Computed values

HfN (F-43m) by MACE-MPA-0 (machine-learned potential) → atomic volume 14.3 Å³ per atom; vs experimental value: HfN (Fm-3m): volume 11.53 Å³/atom (diffraction)
Zr4Ni5Ag3Sn4 (P-43m), keeping the Zr4Ag3Pd5Sn4 lattice by DFT (PBEsol) → near-Fermi-level density of states (DOS, window half-width ≈ 0.4 eV) 0.424 states/eV per atom
MgZn2Te3 (Imm2) by DFT (r2SCAN) → E_form -0.72 eV/atom
W4Ge3Si5 (Cm) by PET-MAD-S 1.6 (machine-learned potential) (remark: without LO-TO splitting) → ω_max(Γ) 405 cm^-1
NaC9H7O7 (P-1) by DD-r2SCANH → computed Eg (direct) 6.296 eV
WIrCu4 (F-43m) by DFT (LDA) → near-Fermi-level density of states (DOS, window half-width ≈ 0.2 eV) 0.585 states/eV per atom, GH 121.0 GPa, Young's modulus E in the Hill approximation 318.1 GPa, stiffness matrix element C11 457.1 GPa, stiffness matrix element C12 199.3 GPa, stiffness matrix element C44 116.1 GPa
MgCdS2 (Amm2) by DFT (r2SCAN) → effective mass of electrons 0.25 m₀
Hf3PtS7Se (P3m1) by TASK → hole eff. mass (directional harmonic avg.) 0.364 m₀
NbMo2Se4Te2 (P-6m2), [11-20] axis strained by +1.6%, remaining dimensions unchanged by HSE06+D3(BJ) → max. atomic spin moment ms 0.344 Bohr magnetons
SrCdGeSe4 (Ama2) by DFT (r2SCAN) → atomic volume 28.4 Å³ per atom
CsGeO6Cl (P312) by hybrid DFT (HSE06) → computed Eg (direct) 4.395 eV
Ba2YFe3O8 (P4/mmm), (100) in-plane biaxial strain of -2.25% by BEEF-vdW → net magnetic moment μ 0.88 μB/atom
Na2Se5 (C2/m) by hybrid DFT (HSE06) → avg. NN distance at the Na site (9 neighbors) 3.288 angstrom
BaCaBiBr (R-3m) by LAK → E_form -1.61 eV/atom
Ba2SnP2 (Immm) by hybrid DFT (HSE06) → computed bandgap energy 0.00 eV
Ti4WMn5 (P4/mmm) by DFT (PBEsol) → atomic volume 12.8 Å³ per atom
rhombohedral perovskite LaAlO3, +2.4% [1-100]/[11-20] shear strain by DFT (r2SCAN) → hole eff. mass (directional harmonic avg.) 1.501 m₀, total energy per atom referenced to zero strain 2.146 meV atom⁻¹, shear component of the stress tensor 2.891 GPa
SbN9 (R-3), at 0.5 GPa by evGW0@r2SCAN → strong-absorption onset (α = 10 μm⁻¹) 5.820 eV, reflectivity R(λ = 589 nm) 11.54 %, optical constant n at 589 nm 2.029, optical extinction coefficient at a wavelength of 589 nm 0.000, optical constant n at 193 nm 3.611, optical extinction coefficient at a wavelength of 193 nm 0.919
Cd6S5Te (R3), +0.5% uniaxial strain along [1-100] by DFT (PBEsol) → hole eff. mass (directional harmonic avg.) 0.352 m₀, total energy per atom referenced to zero strain 0.051 meV atom⁻¹, σ (uniaxial, tension positive) 0.230 GPa
tetragonal Cr2B, under uniaxial strain of +2% in the [001] direction by DFT (LDA) → atomic volume 9.0 Å³ per atom; vs experimental value: unstrained Cr2B (I4/mcm): volume 9.67 Å³/atom (diffraction)
Ni2CuSn4 (R-3m) by AM05 → atomic volume 18.5 Å³ per atom
C26H26Br2N2S3 (P-1) by PET-MAD-S 1.6+D3(BJ) (machine-learned potential) → E_form -0.04 eV/atom
LaHgSbS (R-3m) by DFT (PBEsol) → E_form -1.09 eV/atom
W4NbMo5 (P4/mmm) by DFT (r2SCAN) → atomic volume 16.0 Å³ per atom
BiNS2F6 (Cmmm), +0.75% [100]/[010] shear strain by HSE06+D3 (remark: doubtful) → effective mass of electrons 1.22 m₀
Sn2Ge3Se2Te3 (Imm2) by DFT (PBEsol) → lowest zone-center optical phonon frequency (negative if imaginary) -88.99 cm^-1
LiCuSO4 (I-4) by MACE-MPA-0 (machine-learned potential) (remark: without LO-TO splitting) → ω_max(Γ) 983 cm^-1
BaCu3InS4 (Ama2) by DFT (r2SCAN) → effective mass of electrons 0.25 m₀
BS (P63/mmc) by DFT (r2SCAN) (remark: doubtful: it includes the strain energy of another functional's geometry) → E_form 0.95 eV/atom
Ni4Cu5Sn3 (P3m1) by PET-OMat-S (machine-learned potential) → atomic volume 13.7 Å³ per atom
Zr4CN3 (Cmmm) by revTPSS → computed bandgap energy 0.00 eV
Cs2Rb2AgAuP2 (C2), +3.6% shear strain between [010] and [100] by DFT (PBEsol) → hole eff. mass (directional harmonic avg.) 1.787 m₀, total energy per atom referenced to zero strain 0.422 meV atom⁻¹, shear component of the stress tensor 0.116 GPa